Task: estimate the GGA-PBEsol result for GaAlN2 [P4/mmm].
Answer: volume 8.9 Å³ per atom

Q: What does GGA-PBE give for ZnMg3O4 [No. 38]?
A: The volume is 12.8 Å³ per atom.

Task: estimate the GGA-PBEsol result for TiWO4 [No. 44].
Answer: volume 16.1 Å³ per atom

Task: estimate the GGA-PBEsol result for AlScN2 [No. 166].
Answer: volume 9.8 Å³ per atom

Task: estimate the GGA-PBEsol result for GaAlAsP [I212121].
Answer: volume 21.5 Å³ per atom

Task: estimate the GGA-PBE result for ZrTiO4 (zirconium titanate) [No. 119].
Answer: volume 13.1 Å³ per atom

Experimentally, Ag (P63/mmc) has a volume of 18.04 Å³/atom (diffraction).
Task: estimate the r²SCAN result for 4H-elemental silver [No. 194].
Answer: volume 17.3 Å³ per atom

Q: What does vdW-DF-cx give for Ba3NP [No. 221]?
A: The volume is 30.2 Å³ per atom.

Experiment gives MgCl2 (P-3m1) a volume of 22.68 Å³/atom (diffraction).
Q: What does vdW-DF-cx give for β-MgCl2 [P-3m1]?
A: The volume is 22.6 Å³ per atom.

Q: What does PET-OMat-S (machine-learned potential) give for GaBP2 [R3m]?
A: The volume is 16.1 Å³ per atom.

Task: estimate the GGA-PBE result for W2MoTa2HfC6 [No. 6].
Answer: volume 11.0 Å³ per atom

In the lab, Sn (I41/amd) shows a volume of 27.05 Å³/atom (diffraction).
Task: estimate the PET-MAD-S 1.6 (machine-learned potential) result for hexagonal diamond Sn [P63/mmc].
Answer: volume 35.5 Å³ per atom

Q: What does GGA-PBE give for K2Pb2Si2O7 [P-3]?
A: The volume is 17.2 Å³ per atom.

Task: estimate the GGA-PBE result for ScInN2 [R-3m].
Answer: volume 12.2 Å³ per atom

Task: estimate the DFT-LDA result for WS2O [No. 123].
Answer: volume 20.1 Å³ per atom

Task: estimate the r²SCAN+D3(BJ)-ATM result for HfTiO4 (hafnium titanate) [No. 109].
Answer: volume 11.4 Å³ per atom